Computed values

monoclinic manganese bromide MnBr₂ (C2/m, no. 12) by HSE06+D3(BJ) (remark: doubtful) => mean electron effective mass 1.31 electron masses
HgZn3SSe3 (Cm) by MS1 => mean electron effective mass 0.10 electron masses
rhombohedral Hg₂Zn₅S₅Se₂ (R3m, no. 160), +1.6% biaxial strain in the (0001) plane by DFT-r2SCAN => hole mass (harmonic mean over directions) 0.380 m_e, energy relative to the unstrained cell 4.175 meV/atom, mean in-plane stress, positive in tension 1.890 GPa
monoclinic Ta₇Mo intermetallic (C2/m, no. 12) by vdW-DF-C09 => density of states within about 0.2 eV of the Fermi level 1.120 states/eV per atom
Ti2I5Br (Amm2), +3% biaxial strain in the (001) plane by DFT (LDA) => volume 31 Å³ per atom
monoclinic barium tantalum oxide Ba₃TaO₆ (C2/m, no. 12) by DFT (LDA) => volume 17 Å³ per atom
tetragonal HfScIr₂ intermetallic (P4₂/mmc, no. 131), +3.6% uniaxial strain along [100] by CHGNet 0.3.0 (machine-learned potential) => volume 17 Å³ per atom
orthorhombic strontium manganese nitride SrMn₂N₃ (Cmcm, no. 63), -1.5% biaxial strain in the (010) plane by MACE-MPA-0 (machine-learned potential) => volume 13 Å³ per atom
hexagonal calcium bismuth hafnium oxide CaBi₂HfO₆ (P6̄m2, no. 187) by DFT (LDA) => calculated smallest direct gap 0.627 eV
Na2InH5 (P4/mmm) by DFT-r2SCAN => lowest optical phonon at the zone centre (negative if imaginary) -426.9 cm⁻¹
orthorhombic thallium gallium telluride TlGaTe₂ (Ama2, no. 40), on the lattice of CsGaTe2 by mBJ => hole mass (harmonic mean over directions) 0.884 m_e [measured: unstrained TlGaTe2 (I4/mcm): hole mass = 0.73 m_e (Hall effect analysis)]
orthorhombic Pb₂ZnS₂Se (Cmc2₁, no. 36), -0.5% biaxial strain in the (001) plane by DFT-r2SCAN => calculated smallest direct gap 1.797 eV
tetragonal LaMo₂SiGeC (P4mm, no. 99) by WC => density of states within about 0.2 eV of the Fermi level 0.497 states/eV per atom
tetragonal Mg₄SSe₂Te (I4̄2m, no. 121) by r2SCAN-L => hole mass (harmonic mean over directions) 0.797 m_e
Rb2CaSn2Se4 (C2/m) by DFT-PBEsol => volume 31 Å³ per atom
tetragonal Rb₂PbBr₂I₂ (I4/mmm, no. 139) by LDA (VWN) => hole mass (harmonic mean over directions) 0.335 m_e
monoclinic calcium tin oxide CaSn₂O₅ (C2/c, no. 15) by DFT-r2SCAN => mean electron effective mass 0.32 electron masses
La3NbO7 (Pnma), -2.4% biaxial strain in the (100) plane by DFT-PBEsol (remark: without LO-TO splitting) => highest zone-center phonon frequency 799 cm⁻¹
trigonal Hg₂Cd₄S₃Se₃ (P3m1, no. 156), at 1 GPa by TASK => calculated band gap 1.2 eV
orthorhombic Yb₂AgAuIn₄ intermetallic (Amm2, no. 38), +3% uniaxial strain along [010], other dimensions held by rMS-RPBEl (remark: 4f levels left out) => calculated band gap 0.0 eV
HfZrPtS6 (Cm) by r2SCAN+rVV10 => formation energy -1.4 eV per atom
tetragonal europium nickel antimonide EuNi₂Sb₂ (I4/mmm, no. 139) by DFT-HSE06 => density of states within about 0.2 eV of the Fermi level 0.332 states/eV per atom, spin polarisation near the Fermi level 1.97 %, largest spin moment on one atom 6.686 μB
antiperovskite Ca₃SnO, at 2 GPa by DFT-r2SCAN => volume 22 Å³ per atom [measured: Ca3SnO (Pm-3m) at ambient pressure: volume = 22.59 Å³/atom (diffraction)]
2H-NbSe₂, +3% uniaxial strain along [1-100] by optB88-vdW => density of states within about 0.2 eV of the Fermi level 1.010 states/eV per atom, energy relative to the unstrained cell 7.263 meV/atom, uniaxial stress, positive in tension 3.429 GPa
rhombohedral Zr₆CAs (R3̄, no. 148) by DFT-PBEsol => lowest optical phonon at the zone centre (negative if imaginary) 61.30 cm⁻¹
cubic chromium cobalt germanide Cr₂CoGe (F4̄3m, no. 216) by DFT-PBEsol (remark: doubtful) => density of states within about 0.2 eV of the Fermi level 0.980 states/eV per atom, mean Fermi velocity 1.563 10⁵ m/s, spin polarisation near the Fermi level 86.19 %, largest spin moment on one atom 1.570 μB
monoclinic HfZrAg₈ intermetallic (C2/m, no. 12), +3.6% uniaxial strain along [100], other dimensions held by EV93 => density of states within about 0.2 eV of the Fermi level 0.468 states/eV per atom
beta-WB (Cmcm, no. 63), +0.8% uniaxial strain along [010] by LAK => density of states within about 0.2 eV of the Fermi level 0.365 states/eV per atom, mean Fermi velocity 7.035 10⁵ m/s
trigonal indium silver cobalt antimonide In₃Ag₂Co₂Sb₃ (P3m1, no. 156), at 8 GPa by vdW-DF2 => density of states within about 0.2 eV of the Fermi level 0.604 states/eV per atom
Pb3MgS4 (Pmn21) by PET-MAD-S 1.6 (machine-learned potential) => lowest optical phonon at the zone centre (negative if imaginary) 17.94 cm⁻¹
monoclinic K₃MgZn₂P₃O₁₂ (C2, no. 5) by DFT-r2SCAN => calculated band gap 4.9 eV
rhombohedral Ga₂Al₂N₃P (R3m, no. 160) by PET-MAD-S 1.6 (machine-learned potential) (remark: without LO-TO splitting) => highest zone-center phonon frequency 752 cm⁻¹